Simulation summary

DFT (r2SCAN) gives MoGe2 (Pnma) a density of 8.50 g/cm³, an energy above competing phases of -75 meV/atom, a cohesive energy of 4.61 eV/atom and a states at Fermi level of 0.10 per eV per atom. In the lab, MoGe2 (β, MoSi2 type, I4/mmm) shows a density of 8.91 g/cm³ (calculated from X-ray cell).
r2SCAN+rVV10 gives a (010)-oriented surface of orthorhombic K4CdO3 (Imm2) a surface energy of 0.33 J/m².
r2SCAN+U predicts that the (100) surface of CaFe6O10 (P-1) has a surface energy of 1.16 J/m².
DFT (r2SCAN) predicts that tetragonal Cs2MnBr4 (P4_2/nnm) has an energy of formation of -1.68 eV per atom.
r2SCAN+rVV10 predicts that tetragonal HgCo4Te4 (I4/mmm) has a density of 7.70 g/cm³, an energy above competing phases of 156 meV/atom, a cohesive energy of 3.39 eV/atom and a states at Fermi level of 0.62 per eV per atom.
DFT (r2SCAN) gives δ-Gd2Si2O7 (Pnma) (remark: not an altermagnet, but too close in energy to one to be ranked) a spin polarisation of a current along its best direction of 0.00 %, a largest altermagnetic splitting of 0.00 eV and a mean altermagnetic splitting of 0.000 eV.
DFT (r2SCAN) predicts that trigonal Rb3YNb2O8 (P-3m1) has a volume of 18.7 Å³ per atom.
DFT (r2SCAN) predicts that rhombohedral Cs6MgTl6Sn6 (R-3) has an energy of formation of -0.26 eV per atom.
DFT (r2SCAN) predicts that the (100) surface of MgZn7Co16S32 (P-43m) (no spin) has an ionization potential of 5.63 eV.
r2SCANh predicts that orthorhombic GeTcO4 (Cmmm) has a volume of 10.1 Å³ per atom.
DFT (r2SCAN) predicts that orthorhombic ZnTiN2 (Pmc2_1) (remark: the crystal is unstable) has an energy given off on taking up O2 of 6.08 eV per molecule.
DFT (r2SCAN) predicts that cubic LaYIn2 (Fm-3m) has a bulk modulus of 56 GPa.
r2SCAN+rVV10 predicts that triclinic YbSiBr6 (P1) has an energy of formation of -1.39 eV per atom.
DFT (r2SCAN) predicts that Ti4Mn2Ge5 (Ibam) has a volume of 15.1 Å³ per atom.
r2SCAN+rVV10 gives trigonal CsBa2Au2Bi (P-3m1) a net moment of 0.00 μB per atom.
diffusion Monte Carlo on cohesion (with LDA's fixed nodes, against r2SCAN) gives orthorhombic SrI2 (Pbca) a correction by diffusion Monte Carlo to the cohesive energy of 0.08 eV per atom.
hybrid DFT (HSE06) gives tetragonal Ba2Fe3O6(O2) (I-42m) an energy of formation of -1.97 eV per atom.
r2SCAN+rVV10 gives tetragonal SbF3 (P4/nmm) (without spin polarization) a volume of 15.7 Å³ per atom. Measurements on SbF3 (Ama2) find a volume of 16.76 Å³/atom (diffraction).
DFT (r2SCAN) gives trigonal SrLa (P-3) (remark: the magnetic order is undecided) a net moment of 0.14 μB per atom.
r2SCANh gives TiP2Se6 (R3) a theoretical least direct gap of 2.08 eV, a theoretical band gap with spin-orbit coupling of 1.97 eV, a density of 3.94 g/cm³ and an energy above competing phases of -45 meV/atom.
hybrid DFT (HSE06) gives orthorhombic HfTiSiO6 (P2_12_12) a theoretical least direct gap of 4.02 eV and a theoretical band gap with spin-orbit coupling of 3.93 eV.
DFT (r2SCAN) gives tetragonal ThFe2Ge2 (I4/mmm) a theoretical band gap of 0.00 eV.
r2SCAN+U predicts that monoclinic Co2VO5 (C2/c) has a bulk modulus of 128 GPa.
the RPA on the volume (on r2SCAN's orbitals) predicts that Si3O4N2H2 (C2/c) has a volume by the RPA of 10.96 Å³ per atom.
G₀W₀@HSE06 predicts that cubic SiAs (Fd-3m) (start: HSE06) has a least direct gap by G0W0 from HSE06 of 2.99 eV and an excess of the least direct gap over the band gap by G0W0 from HSE06 of 0.03 eV. Measurements on SiAs (C2/m) find a band gap of 1.45 eV (powder, diffuse reflectance).
DFT (r2SCAN) gives monoclinic WN2 (Cm) a net moment of 0.00 μB per atom.
DFT (r2SCAN) predicts that monoclinic Tl4Ca3O9 (Cm) has a shear modulus of 42 GPa and a Young's modulus of 112 GPa.
r2SCAN+rVV10 gives orthorhombic PdAuIn2 (Cmcm) an energy of formation of -0.38 eV per atom.
DFT (r2SCAN) predicts that tetragonal W7Ge (P4/mmm) has a volume of 15.7 Å³ per atom.
hybrid DFT (HSE06) predicts that monoclinic Cd3MnFe7GaS16 (C2) has a theoretical band gap of 2.03 eV.
DFT (r2SCAN) gives a (001)-oriented surface of tetragonal BaFe2As2 (I4/mmm) a surface energy of 0.67 J/m².
r2SCAN+U gives orthorhombic AgCuFeCrO4 (Pmm2) a net moment of 0.00 μB per atom.